MoWNbS6 [Cm], +3% biaxial strain in the (010) plane, other dimensions held
functional: r²SCAN+D3(BJ)
density of states N(E) averaged over approximately EF ± 0.2 eV: 0.282 states/eV per atom
strain energy per atom: 13.30 meV/atom
mean in-plane stress (negative in compression): 3.871 GPa

ordered GeS0.5Se0.5, 2D sheet, +2% biaxial strain in its plane
functional: DFT (PBE)
remark: without LO-TO splitting
maximum zone-center phonon frequency (no LO-TO splitting): 317 cm^-1

SnHgSiO [R3m]
functional: SevenNet-l3i5 (machine-learned potential)
bulk modulus B: 51 GPa

cadmium germanium arsenide (CdGeAs2) [Aem2], +0.8% biaxial strain in the (100) plane
functional: rVV10
calculated energy band gap: 0.0 eV
measured: unstrained CdGeAs2 (I-42d): band gap 0.57 eV

sodium chloride (NaCl) [P63/mmc]
functional: DFT (PBE)
atomic volume: 24 Å^3/atom
measured: NaCl (Fm-3m): volume 22.42 Å³/atom (295 K, diffraction)

carbon (C), 2D sheet, +4.8% biaxial strain in its plane
functional: HSE06 hybrid DFT
remark: doubtful
work function Φ: 4.7 eV

Pd2Pt2GeSi3 [Pm]
functional: DFT (PBEsol)
min. Pt–1NN distance: 2.405 Å
longest Pt bond length in the first coordination shell: 2.964 Å

Ta5VHf4Si6 [P3]
functional: DFT (PBEsol)
formation energy per atom: -0.7 eV per atom

AgMn6Ge4 [R-3m]
functional: DFT (PBE)
unit-cell parameter a: 5.221 Å
cell length c: 19.73 Å

WVN2 [R-3m], at 20 GPa
functional: PET-OMAD-S (machine-learned potential)
remark: doubtful: it relaxed to a cell whose proportions differ from the given one's by over 8%
atomic volume: 9 Å^3/atom

Sn2NiCo [P-3m1]
functional: DFT (PBEsol)
density of states N(E) averaged over approximately EF ± 0.2 eV: 0.611 states/eV per atom
Fermi-surface average of vF: 5.595 10⁵ m/s

lithium nitride hydride (Li4NH) [I41/a], -2% biaxial strain in the (100) plane
functional: PBE0@PBE
calculated energy band gap: 3.7 eV

GeSi3 [P-4m2]
functional: GFN1-xTB (tight binding)
bulk modulus B: 81 GPa

YSc2N3 [I4/mmm], +2.4% biaxial strain in the (001) plane
functional: r2SCAN meta-GGA
atomic volume: 13 Å^3/atom

ordered Ta0.5Nb0.5C [P4/mmm]
functional: DFT-LDA
unit-cell parameter a: 3.130 Å
cell length c: 4.427 Å
crystallographic density Dx: 11.40 g/cc
average nearest-neighbor distance ⟨dNN⟩: 2.213 Å

NaAgCl2 [R3m]
functional: DFT (PBEsol)
unit-cell parameter a: 4.271 Å
cell length c: 20.60 Å
crystallographic density Dx: 3.088 g/cc
average nearest-neighbor distance ⟨dNN⟩: 2.572 Å

GeS [P63mc]
functional: DFT-LDA
energy relative to the rock-salt phase: 192.1 meV/atom

m-hafnia
functional: HSE06@PBE
calculated energy band gap: 5.9 eV
measured: band gap 5.7 eV (monoclinic)

TaWCr2N2 [P4mm]
functional: DFT (PBEsol)
remark: doubtful
density of states N(E) averaged over approximately EF ± 0.2 eV: 0.393 states/eV per atom

NbRuSr2O6 [I4/m], -0.75% biaxial strain in the (001) plane
functional: DFT (PBEsol)
density of states N(E) averaged over approximately EF ± 0.2 eV: 0.330 states/eV per atom
DOS spin polarization near EF: -72.13 %
largest atomic spin magnetic moment: 0.749 μB
strain energy per atom: 1.831 meV/atom
mean in-plane stress (negative in compression): -2.739 GPa

strontium stannate (SrSnO3) [Imma], -3% biaxial strain in the (001) plane
functional: PET-OMat-S (machine-learned potential)
atomic volume: 13 Å^3/atom
measured: unstrained SrSnO3 (Pnma): volume 13.07 Å³/atom (diffraction)

H2TaVS6 [R3]
functional: DFT-LDA
atomic volume: 15 Å^3/atom

HInO2 [Pmn21], +3% uniaxial strain along [001], other dimensions held
functional: DFT (PBEsol)
calculated smallest direct gap: 1.761 eV
measured: HInO2 (Pmn21): optical gap 3.7 eV (at an unstated temperature, by diffuse reflectance, on a powder)

TiZr2NbSi4 [Pm]
functional: rVV10
calculated energy band gap: 0.0 eV

NbTaCs2O6 [Pmm2], -1.2% biaxial strain in the (001) plane
functional: PET-MAD-S 1.6+D3(BJ) (machine-learned potential)
atomic volume: 18 Å^3/atom

Rh2NiSn [Fm-3m]
functional: WC
density of states N(E) averaged over approximately EF ± 0.2 eV: 1.262 states/eV per atom
Fermi-surface average of vF: 1.858 10⁵ m/s
DOS spin polarization near EF: -69.03 %
largest atomic spin magnetic moment: 0.589 μB

ordered Cd0.25Zn0.75O [Pm], -1.5% biaxial strain in the (001) plane
functional: DFT (PBE)
longest Cd bond length in the first coordination shell: 2.234 Å
strain along the (001) plane normal: 1.694 %

InGaTeSe [P2/m], at 3 GPa
functional: r2SCAN meta-GGA
unit-cell parameter a: 6.996 Å
lattice constant b: 4.159 Å
cell length c: 10.03 Å
crystallographic density Dx: 6.678 g/cc
average nearest-neighbor distance ⟨dNN⟩: 2.843 Å
min. Se–1NN distance: 2.813 Å

HfGeSi4N8 [Pm]
functional: GFN1-xTB (tight binding)
lowest optical phonon frequency at Γ (imaginary shown as negative): 53.20 cm^-1

ordered W0.25Mo0.75N [C2/m], +1.5% biaxial strain in the (001) plane, other dimensions held
functional: DFT (PBE)
density of states N(E) averaged over approximately EF ± 0.2 eV: 0.491 states/eV per atom
strain energy per atom: 12.15 meV/atom
mean in-plane stress (negative in compression): 12.33 GPa

Mo4IrPt3 [Pmm2], -2.25% biaxial strain in the (001) plane, other dimensions held
functional: DFT-LDA
remark: doubtful
strain energy per atom: 39.77 meV/atom

Ru2Pt [I4/mmm]
functional: DFT (PBE)
density of states N(E) averaged over approximately EF ± 0.2 eV: 0.907 states/eV per atom
Fermi-surface average of vF: 5.301 10⁵ m/s